First-principles data

PBEsol run on (11-20)-oriented rhombohedral ordered In0.5Al0.5P0.5As0.5 surface (space group R3m), film 4.1 angstroms in thickness finished: mean distance to the nearest neighbour = 2.392 Å, distance between the film's outermost nuclei = 2.864 Å, shortest distance between two atoms = 2.302 Å
PBE run on MgTiN2 (space group Pnma), (001) surface, 3.6 Å film finished: calculated band gap = 2.0 eV
PBEsol run on tetragonal ordered Si0.75Ge0.25 (space group P-4m2) (remark: doubtful) finished: energy of mixing from Ge and Si in the Fd-3m structure = 8.378 meV/atom
PBE run on (110)-oriented tetragonal FePt2Ni surface (space group P4/mmm), film 3.8 angstroms in thickness finished: mean distance to the nearest neighbour = 2.556 Å, distance between the film's outermost nuclei = 1.900 Å, shortest distance between two atoms = 2.473 Å
PBE run on A-lanthana, P at the O position (PO) (4-fold site), 11.1% P-doped finished: net spin moment of the cell = 1 μB, largest spin moment on one atom = 0.435 μB
LAK run on Al3PAs2 (space group Imm2), (010) surface, 18.0 Å film finished: ionization energy = 5.8 eV
PBE run on zinc-blende AlAs (space group F-43m), (110) surface, 10.1 Å film finished: calculated band gap = 0.8 eV; vs experiment: bulk AlAs (F-43m): band gap = 2.16 eV (298 K)
PBEsol run on YSc3AlN5 (space group Imm2), C substituting for N (site 2 of 5), 10% C (remark: doubtful: the moment doesn't fit the electron count, so bands are partly filled on this k-mesh) finished: net spin moment of the cell = 0.603 μB, largest spin moment on one atom = 0.177 μB
LAK run on orthorhombic ScVAl2Sb2 (space group F222) finished: calculated band gap = 0.0 eV
LDA run on Ta2ZnS4 (space group P-3m1), sheet, 1 layer finished: ionization energy = 5.6 eV
vdW-DF-cx run on (010)-oriented monoclinic AlTaN2O surface (space group Cc), film 9.2 angstroms in thickness finished: electron affinity = 3.6 eV
RPBE run on hexagonal CaGa2P2 (space group P63/mmc), neutral H interstitial (H_i), cell size N_atoms = 30 (remark: doubtful) finished: net spin moment of the cell = 0.409 μB, largest spin moment on one atom = 0.030 μB
PBE+D3(BJ) run on monoclinic indium monoselenide finished: lattice constant a = 11.85 Å, lattice constant b = 4.127 Å, lattice constant c = 4.503 Å, density = 6.253 g/cm³, mean distance to the nearest neighbour = 2.683 Å, β of the conventional cell = 110.8 °; vs experiment: InSe (rhombohedral, R3m): density = 5.53 g/cm³
PBE run on monoclinic KH2P (space group P21/m) finished: transverse speed of sound in a polycrystal = 1.657 km/s, elastic Debye temperature = 200.5 K
LDA run on BiSbS3 (space group P21/m), sheet, 3 layers finished: ionization energy = 6.0 eV
r2SCAN run on TaS2, sheet finished: work function = 5.2 eV
LDA run on monoclinic AlInGaSe2S (space group Cm) (remark: doubtful: it includes the strain energy of another functional's geometry) finished: formation energy = -0.6 eV/atom
WC run on VAlBi (space group P3112), (0001) surface, 12.1 Å film (remark: doubtful) finished: net magnetic moment = 0.2 μB/atom
EAM (force field) run on monoclinic Pt2Ni3Cu (space group P2/m) finished: lowest optical phonon at the zone centre (negative if imaginary) = 58.02 cm⁻¹
PET-MAD-S 1.6+D3(BJ) (machine-learned potential) run on trigonal ordered WS1.5Se0.5 (space group P3m1), neutral S monovacancy (VS) (site 3 of 3), supercell size: 24 atoms, reference: pure elements finished: formation energy = 3.9 eV
PBE+D3(BJ) run on hexagonal tungsten sulfoselenide (space group P-6m2), Te at the S position (TeS), 1 out of 8 finished: calculated widest gap near the Fermi level = 0.788 eV, calculated gap between filled and empty levels = 0.788 eV; vs experiment: WSeS (P3m1): optical gap = 1.9 eV (film, 1 layer, 0 K, photoluminescence)
PBEsol run on Ge2BiSbTe5 (space group Cm), neutral F interstitial, 36-atom cell finished: largest shift of a host atom = 0.358 Å
PBEsol run on Sn2Ge2TeSe3, sheet finished: energy of mixing from SnGeSe2 and SnGeTe2 as such sheets = 32.16 meV/atom
revPBE+D3(BJ) run on rhombohedral SnZnSe2 (space group R3m), atomically thin sheet, 2 monolayers (remark: doubtful) finished: ionization energy = 4.5 eV
PBEsol0 run on Mg3ZnO4 (space group P4/mmm), Cu substituting for Zn, 1 in 4 (remark: doubtful) finished: calculated widest gap near the Fermi level = 3.512 eV
PBEsol run on (11-20)-oriented rhombohedral AlInO3 surface (space group R3c), film 10.3 angstroms in thickness finished: electron affinity = 4.8 eV
PBEsol run on ZnHgSSe (space group R3m), (11-20) surface, 6.1 Å film finished: surface energy = 0.3 J/m2
LDA run on rhombohedral Au2In3Sn (space group R-3m) finished: density of states within about 0.4 eV of the Fermi level = 0.337 states/eV per atom
PBEsol run on cubic magnesium cobalt sulfide (space group Fd-3m), I at the S position (IS), 1 out of 16 finished: substitution energy = 1.3 eV
PBEsol run on hcp Al (space group P63/mmc), (11-20) surface, 5.7 Å film finished: calculated band gap = 0.0 eV; vs experiment: bulk Al (phase not stated): band gap = 0 eV (a metal, no gap)
PBE+D3(BJ) run on (0001)-oriented quartz-type germania surface, film 11.6 angstroms in thickness finished: calculated band gap = 3.5 eV; vs experiment: bulk GeO2 (hexagonal, quartz type, P3121): band gap = 6.6 eV
r2SCAN run on RuCoAl2 (space group P4/mmm) finished: density of states within about 0.2 eV of the Fermi level = 0.483 states/eV per atom, mean Fermi velocity = 4.543 10⁵ m/s